Q: What does PBE0 give for GeZnSSe (P-6m2)?
A: The calculated lowest direct bandgap is 1.739 eV.

Task: estimate the rev-vdW-DF2 result for Sn3GeO4 (C2/m, no. 12).
Answer: a-axis lattice constant 24.17 angstrom, lattice constant b 4.519 angstrom, c-axis length 5.231 angstrom, calculated density 5.845 g cm⁻³, average nearest-neighbor distance ⟨dNN⟩ 2.078 angstrom and interaxial angle β in the conventional cell 101.4 °

Q: What does DFT-PBEsol give for 2H-carborundum (P63mc, no. 186) ((0001) in-plane biaxial strain of +1.5%, no out-of-plane cell relaxation)?
A: The energy difference ΔE with respect to the unstrained lattice is 7.815 meV/atom and the mean in-plane stress (negative in compression) is 8.626 GPa.

Task: estimate the DFT-PBE result for HfGeSiO6 (P2, no. 3).
Answer: calculated lowest direct bandgap 4.479 eV

Task: estimate the DFT-PBE result for tetragonal silicon(IV) sulfide (I-42d, no. 122) (+1.6% (001) biaxial strain).
Answer: calculated electronic band gap 3.3 eV

Task: estimate the PBE+D3(BJ) result for BiSb3Se3Te3 (R3m, no. 160).
Answer: a-axis lattice constant 4.174 angstrom, c-axis length 58.16 angstrom, calculated density 6.777 g cm⁻³ and average nearest-neighbor distance ⟨dNN⟩ 2.963 angstrom

Q: What does DFT (LDA) give for Mg8S4Se3Te (P3m1, no. 156)?
A: The CBM effective mass is 0.20 m0.

In experiments on CoGa (Pm-3m), the volume is 11.92 Å³/atom (diffraction).
Task: estimate the RPBE result for B2 CoGa.
Answer: average volume per atom 12 Å^3/atom